Calculated properties

Within DFT-PBEsol, CrTiC2 (R-3m) (-3.6% uniaxial strain along [0001]) is found to have a minimum optical phonon frequency ω_min at the Γ point (imaginary modes negative) of 198.2 cm⁻¹.

Within SevenNet-l3i5 (machine-learned potential), CoAu2InSb (P3m1) is found to have a volume per atom of 21.2 Å^3/atom.

Sn2SiGe3 (P3m1) (+1.5% biaxial strain in the (0001) plane) was studied in DFT-r2SCAN, where its lattice strain perpendicular to the (0001) planes equals -0.430 %.

paraelectric lithium niobate (R-3c) (at 3 GPa) was studied in DFT-PBEsol, where its volume per atom equals 10.4 Å^3/atom. When LiNbO3 (R-3c) at ambient pressure is measured, the volume is 10.29 Å³/atom (diffraction).